{"formula": "tetragonal Rh-Co-Sn compound Rh2CoSn", "sg": "I4/mmm", "experiment": "saturation moment per atom 0.61 μB", "xc": "r2SCAN", "largest atomic moment [μB]": 2.13, "magnetisation [T]": 0.55, "size of the spin polarisation at Fermi level [%]": 21}
{"formula": "Mn4Fe2BeAl", "sg": "Pmm2", "xc": "r2SCAN+rVV10", "largest atomic moment [μB]": 3.33, "magnetisation [T]": 0.00, "size of the spin polarisation at Fermi level [%]": 0.0, "lead of parallel spins over the best other order [meV per magnetic atom]": -107}
{"formula": "rhombohedral potassium chromium oxide (K4Cr5O10)", "sg": "R-3m", "xc": "r2SCAN", "remark": "the magnetic order is undecided", "largest atomic moment [μB]": 2.47, "magnetisation [T]": 0.10, "size of the spin polarisation at Fermi level [%]": 58, "lead of parallel spins over the best other order [meV per magnetic atom]": 0.0}
{"formula": "cubic potassium chromium vanadium fluoride (KCrVF6)", "sg": "F-43m", "xc": "PBE", "largest atomic moment [μB]": 2.23, "magnetisation [T]": 0.00, "lead of parallel spins over the best other order [meV per magnetic atom]": -89.4}